First-principles data

K4Nb2S11 (Pca2_1) was studied in r2SCAN, where its calculated band gap equals 1.7 eV.

monticellite (CaMgSiO4) was studied in r2SCAN, where its calculated band gap equals 5.5 eV.

Within G₀W₀@r2SCAN, Sr(NO3)2 (Pa-3) (r2SCAN-optimized structure) is found to have a calculated band gap of 8.1 eV.

Y-CsSnI3 (lattice parameters and atomic positions from r2SCAN+rVV10) was studied in G₀W₀@HSE06, where its calculated band gap equals 3.5 eV.

Ba3NiTa2O9 (P-3m1) was studied in LDA, where its calculated band gap equals 1.3 eV.

Within OFR2, marcasite-type OsSb2 is found to have a calculated band gap of 0.4 eV. Experiment gives it a band gap of 0.2 eV.

CoTa2O6 (P42/mnm) was studied in HSE06+D3 (remark: D3 may have made this false), where its calculated band gap equals 3.9 eV. Experiment gives CoTa2O6 (P42/mnm) an optical gap of 3.22 eV (taking the gap as direct, at an unstated temperature, by diffuse reflectance, on a powder).

scheelite SrWO4 (I41/a) (on the r2SCAN structure) was studied in G₀W₀@PBE, where its calculated band gap equals 6.8 eV.

vacancy-ordered layered perovskite Cs3Bi2Br9 was studied in optB86b-vdW, where its calculated band gap equals 2.4 eV. Experimentally, Cs3Bi2Br9 (P-3m1) has an optical gap of 2.46 eV (layered vacancy-ordered perovskite, powder, UV-vis reflectance).

rhombohedral GeTe was studied in BEEF-vdW, where its calculated band gap equals 0.6 eV. Experimentally, it has an optical gap of 0.5 eV.

CsMnBr3 (P6_3/mmc) was studied in BEEF-vdW, where its calculated band gap equals 2.5 eV.

Within r2SCAN+D3, RTP (RbTiO(PO4)) is found to have a calculated band gap of 3.6 eV. In experiments on RbTiO(PO4) (Pna21), the optical gap is 3.44 eV (along a, polarized transmission).

Pb2O3 (P21/c) was studied in vdW-DF3-opt2, where its calculated band gap equals 1.1 eV.

Within r2SCAN0, InBr3 (C2/m) is found to have a calculated band gap of 5.0 eV.

GGG (Gd3Ga5O12) was studied in B3LYP, where its calculated band gap equals 5.3 eV. Experiment gives it a band gap of 5.66 eV (single crystal, spectroscopic ellipsometry and transmittance).

Cs2Ba3(P2O7)2 (P2_12_12_1) (r2SCAN-optimized structure) was studied in an optimally tuned hybrid with r2SCAN's spin-orbit coupling, where its calculated band gap equals 8.5 eV.

SrHI3O9 (P2_1/c) was studied in PBE, where its calculated band gap equals 3.2 eV.

Within PBE+D3, gray As (R-3m) is found to have a calculated band gap of 0.0 eV. Experiment gives As (amorphous) a band gap of 1.18 eV (300 K).

Within HISS, YPtSb (F-43m) (r2SCAN-optimized structure) is found to have a calculated band gap of 0.9 eV. Experiment gives it a band gap of 0.16 eV (high-temperature resistivity).

chalcopyrite AgAlSe2 (I-42d) was studied in r2SCAN+rVV10, where its calculated band gap equals 1.8 eV. In the lab, it shows a band gap of 2.55 eV.

LaNiO2 (P4/mmm) was studied in r2SCAN+D4, where its calculated band gap equals 0.0 eV.

Within HSE06 with spin-orbit coupling, argyrodite-type Ag7AsS6 (r2SCAN-optimized structure) is found to have a calculated band gap of 1.4 eV.

KNb3O8 (Cmcm) (r2SCAN-optimized structure) was studied in DD-RSH-CAM with spin-orbit coupling, where its calculated band gap equals 5.7 eV. Experiment gives it a band gap of 3.7 eV (powder).

Within mBJ, monazite-type PbCrO4 (r2SCAN-optimized structure) is found to have a calculated band gap of 2.1 eV. Experimentally, it has a band gap of 2.3 eV.

Within r2SCAN, LiNb3O8 (P2_1/c) is found to have a calculated band gap of 3.6 eV. Experiment gives it a band gap of 3.76 eV (powder, diffuse reflectance).

OsO4 (C2/c) was studied in HSEsol, where its calculated band gap equals 5.1 eV.

NbI5 (P-1) (on the r2SCAN+rVV10 structure) was studied in G₀W₀@r2SCAN, where its calculated band gap equals 1.7 eV. As measured, NbI5 (phase not stated) has a band gap of 1.0 eV.

Within CAM-B3LYP, ZnTe (F-43m) (lattice parameters and atomic positions from r2SCAN+rVV10) is found to have a calculated band gap of 4.7 eV. When it is measured, the band gap is 2.3 eV (bulk).

Within an optimally tuned hybrid with spin-orbit coupling, Ba4Ge3S9Cl2 (P6_3) (lattice parameters and atomic positions from r2SCAN+rVV10) is found to have a calculated band gap of 4.6 eV. Experiment gives Ba4Ge3S9Cl2 (P63) a band gap of 2.91 eV (hexagonal).

GaCl3 (C2/m) was studied in PBE+D3, where its calculated band gap equals 4.0 eV.

Within LC-ωPBE, SnP2S6 (R3) (lattice parameters and atomic positions from r2SCAN+rVV10) is found to have a calculated band gap of 7.0 eV. In experiments on it, the band gap is 2.3 eV (layered rhombohedral R3, single crystal, UV-Vis-NIR transmission).

rhombohedral perovskite CsGeI3 (lattice parameters and atomic positions from r2SCAN+rVV10) was studied in HSE06, where its calculated band gap equals 1.1 eV. Experiment gives it a band gap of 1.6 eV.